Computed values

[r2SCAN meta-GGA] BaSbO2Cl (space group Cmcm, orthorhombic): volume = 21.1 Å³ per atom; vs experiment: volume 20.63 Å³/atom (diffraction)
[r2SCAN meta-GGA] Na2Al2O(BO3)2 (space group P-31c): volume = 11.8 Å³ per atom; vs experiment: volume 11.78 Å³/atom (diffraction)
[r2SCAN meta-GGA] Z phase (CrNbN): volume = 11.3 Å³ per atom; vs experiment: volume 11.36 Å³/atom (diffraction)
[r2SCAN+U] 6H-BaCrO3 (space group P63/mmc, hexagonal): volume = 12.6 Å³ per atom
[r2SCAN meta-GGA] silver iridium sulfide AgIrS2 (space group P21/m, monoclinic): volume = 19.6 Å³ per atom
[r2SCAN meta-GGA] intermetallic HfAuGa (space group P-6m2, hexagonal): volume = 18.1 Å³ per atom
[r2SCAN meta-GGA] Nd4O4Se3 (space group Amm2, orthorhombic): volume = 20.1 Å³ per atom; vs experiment: volume 19.66 Å³/atom (293 K, diffraction)
[r2SCAN+rVV10] barium manganese uranium sulfide Ba3MnUS6 (space group R-3c, rhombohedral): volume = 25.9 Å³ per atom